Simulation summary

1. MnCoB4 [Pmm2], (110) surface, 4.7 Å film: DFT-PBEsol electron work function 5.19 eV
2. monoclinic HfO7SiY2 [Cm, monoclinic]: DFT-PBEsol effective mass of electrons 0.48 m₀
3. WSSe [P-3m1], sheet, 2 layers: HSE06@PBE calculated VBM–CBM gap 1.84 eV [lab value: WSSe (P3m1): optical gap 1.89 eV (film, 1 layer, 4 K, reflectance contrast and photoluminescence)]
4. tetragonal ordered Hf0.25Zr0.25Ti0.5O2 [I-4m2, tetragonal]: DFT-PBE crystal density 5.487 g/cm^3, ⟨dNN⟩ 1.862 Å, cell length a 6.823 Å, unit-cell edge length c 6.416 Å, average distance from Zr to its 8 nearest neighbors 2.258 Å, average distance from Hf to its 8 nearest neighbors 2.240 Å